{"formula": "FeB-type titanium monosilicide", "case": "-0.5% biaxial strain parallel to (001)", "xc": "HSE06", "V/N [Å^3/atom]": 14.5}
{"formula": "PtSr₂O₄", "sg": "Cmmm", "xc": "MACE-MPA-0 (machine-learned potential)", "V/N [Å^3/atom]": 17.0}
{"formula": "BeNaAs", "sg": "P-6m2", "xc": "PBEsol", "V/N [Å^3/atom]": 18.9, "experiment": "BeNaAs (P63/mmc): volume 18.85 Å³/atom (diffraction)"}
{"formula": "CuAuNi₂", "sg": "C2/m", "xc": "PBEsol", "V/N [Å^3/atom]": 12.3}
{"formula": "ZrVSi", "sg": "P4/nmm", "xc": "PBEsol", "V/N [Å^3/atom]": 15.9, "experiment": "volume 16.41 Å³/atom (diffraction)"}
{"formula": "Ti3S", "sg": "R-3c", "xc": "rev-vdW-DF2", "V/N [Å^3/atom]": 16.9}
{"formula": "CdTi₄C₂P", "sg": "P-6m2", "xc": "BLYP", "V/N [Å^3/atom]": 14.5}
{"formula": "Ca2CdZn2Te5", "sg": "I-4m2", "xc": "r2SCAN", "V/N [Å^3/atom]": 35.6}
{"formula": "Ag₂Nb₃", "sg": "I4/mmm", "xc": "HSE06", "V/N [Å^3/atom]": 17.6}
{"formula": "Mg₅CaAs₄", "sg": "P-3m1", "xc": "LDA", "V/N [Å^3/atom]": 21.3}
{"formula": "ordered Ba₀.₅Ca₀.₅LiP", "sg": "P-3m1", "xc": "HISS", "V/N [Å^3/atom]": 21.9}
{"formula": "ordered AlAs₀.₅Sb₀.₅", "sg": "P3m1", "xc": "MACE-MPA-0 (machine-learned potential)", "V/N [Å^3/atom]": 26.4}
{"formula": "Hg₄Mg₂Se₅S", "sg": "Cm", "xc": "HSE06", "V/N [Å^3/atom]": 27.7}
{"formula": "delafossite CoPtO₂", "case": "+1.5% biaxial strain parallel to (10-10)", "xc": "PET-OMat-S (machine-learned potential)", "V/N [Å^3/atom]": 10.7}
{"formula": "MgTe", "sg": "R3m", "case": "at 1 GPa", "xc": "r2SCAN", "V/N [Å^3/atom]": 32.9, "experiment": "MgTe (P63mc) at ambient pressure: volume 33.00 Å³/atom (diffraction)"}
{"formula": "BaAuSi3", "sg": "I4mm", "xc": "r²SCAN+SOC", "V/N [Å^3/atom]": 20.6}